First-principles data

PBEsol run on LiNbO3-type lithium metatantalate, +2.4% (11-20) biaxial strain finished: atomic volume = 11 Å³/atom; vs expt.: unstrained LiTaO3 (R3c): volume = 10.56 Å³/atom (diffraction)
PBEsol run on trigonal InGa5N6 (P31m, #157), ε_biax = +2% in the (10-10) plane, all other strains zero finished: m_e* = 0.12 m₀
PET-OMAD-S (machine-learned potential) run on hexagonal Ir11Ni (P-6m2, #187) (remark: without LO-TO splitting) finished: highest Γ-point phonon frequency = 259 cm^-1
non-SCC DFTB (tight binding) run on 2H-carborundum (P6_3mc, #186), +1.5% (0001) biaxial strain finished: lowest zone-center optical phonon frequency (negative if imaginary) = 267.9 cm^-1
GFN1-xTB (tight binding) run on rhombohedral ordered InP0.5As0.5 (R3m, #160), +1.5% (0001) biaxial strain finished: atomic volume = 28 Å³/atom
PBEsol run on monoclinic ordered Ge0.125Si0.875 (Pm, #6), fixed PbSi7 cell finished: elastic-constant Debye temperature T_D = 549.9 K
PET-OMat-S (machine-learned potential) run on fluorite-type CoSi2 (Fm-3m), -4.5% biaxial strain in the (001) plane finished: strain energy per atom = 31.71 meV/atom, mean in-plane stress σ_∥ (positive = tensile) = -6.604 GPa
PET-OMat-S (machine-learned potential) run on Ta3Nb3C2N4 (Pm), -1.5% biaxial strain in the (010) plane finished: strain energy per atom = 10.40 meV/atom, mean in-plane stress σ_∥ (positive = tensile) = -9.436 GPa
PBE run on CsCl-type caesium fluoride (Pm-3m, #221) finished: C11 = 84.84 GPa, C12 = 7.20 GPa, C44 = -2.50 GPa
MACE-MPA-0 (machine-learned potential) run on stannite Cu2HgSiTe4 (I-42m, #121), -1.2% (001) biaxial strain finished: strain energy per atom = 1.415 meV/atom, mean in-plane stress σ_∥ (positive = tensile) = -0.654 GPa
rigid-ion Morse (force field) run on TiSiO4 (C2) finished: atomic volume = 18 Å³/atom
r2SCAN run on rhombohedral ordered Mg0.5Cd0.5Se (R3m, #160) finished: calculated bandgap energy = 2.0 eV